AlCo<sub>4</sub>Fe (P4/nmm) | DFT-r2SCAN | net magnetic moment 1.61 μB per atom
dimolybdenum pentoxide (P4/n) | r²SCAN+U | net magnetic moment 0.00 μB per atom
Zn3In2O6 (P1) | DFT-r2SCAN | net magnetic moment 0.00 μB per atom
Al<sub>5</sub>CuW<sub>2</sub> (P-4m2) | r²SCAN+rVV10 | net magnetic moment 0.00 μB per atom
zirconium(IV) oxide (Pbcn) | DFT-r2SCAN | net magnetic moment 0.00 μB per atom
Zr<sub>5</sub>RbS<sub>8</sub> (C2/m) | DFT-r2SCAN (remark: the magnetic order is undecided) | net magnetic moment 0.00 μB per atom
Nd<sub>3</sub>N<sub>2</sub>SeBr (Pnma) | r²SCAN+D4 (remark: 4f moments left out) | net magnetic moment 0.00 μB per atom
Ga<sub>10</sub>NiLa<sub>2</sub> (I4/mmm) | r²SCAN+rVV10 | net magnetic moment 0.00 μB per atom
Zr2TiN (Immm) | DFT-PBEsol | net magnetic moment 0.00 μB per atom
GaNdTe<sub>2</sub> (Pmc2<sub>1</sub>) | r²SCAN+rVV10 (remark: 4f moments left out) | net magnetic moment 0.00 μB per atom
Cu2ZnSnTe2Se2 (P1) | DFT-r2SCAN | net magnetic moment 0.00 μB per atom
magnesium indium telluride (I-4) | HSE06+D3 | net magnetic moment 0.00 μB per atom
ilmenite sodium metabismuthate (R-3) | DFT-HSE06 | net magnetic moment 0.00 μB per atom
Ga<sub>2</sub>CuLiS<sub>4</sub> (I-4) | HSE06+D3 | net magnetic moment 0.00 μB per atom
Ti<sub>8</sub>NH<sub>2</sub> (P-3m1) | DFT-r2SCAN (remark: the magnetic order is undecided) | net magnetic moment 0.05 μB per atom
alpha-bismuth tetratitanate | DFT-r2SCAN | net magnetic moment 0.00 μB per atom
orthorhombic SrSnO3 (Pnma) | DFT-r2SCAN | net magnetic moment 0.00 μB per atom
Mn<sub>4</sub>GeP (Pnma) | DFT-r2SCAN | net magnetic moment 0.27 μB per atom
SrGa2Se4 (Cccm) | r²SCAN+rVV10 | net magnetic moment 0.00 μB per atom
CaTeO3 (P21) | DFT-r2SCAN | net magnetic moment 0.00 μB per atom
Ga<sub>3</sub>ScO<sub>6</sub> (R3) | r²SCAN+U | net magnetic moment 0.00 μB per atom
SnGaInO<sub>5</sub> (P2/m) | DFT-r2SCAN | net magnetic moment 0.00 μB per atom
MnB (Cmcm) | DFT-r2SCAN | net magnetic moment 1.04 μB per atom [experiment: saturation moment per atom 0.77 μB (10 K, vibrating-sample magnetometry)]
NbCrCaSrO<sub>6</sub> (Pc) | DFT-r2SCAN | net magnetic moment 0.00 μB per atom
Zr<sub>4</sub>C<sub>3</sub>O (Cmmm) | DFT-r2SCAN | net magnetic moment 0.00 μB per atom
TaTe<sub>5</sub> (Cmcm) | vdW-DF3-opt2 | net magnetic moment 0.00 μB per atom
K2Cu2ThS4 (C2/m) | DFT-r2SCAN | net magnetic moment 0.00 μB per atom
mercury(I) tungstate (C2/c) | r²SCAN+rVV10 | net magnetic moment 0.00 μB per atom
rock-salt YAs (Fm-3m) | r²SCAN+rVV10 | net magnetic moment 0.00 μB per atom
Sr2Pt7AlP3 (I-4m2) | DFT-r2SCAN | net magnetic moment 0.00 μB per atom
NbNi31 (I4/mmm) | DFT-r2SCAN | net magnetic moment 0.65 μB per atom
InCu<sub>2</sub>S<sub>3</sub> (Fdd2) | DFT-r2SCAN | net magnetic moment 0.00 μB per atom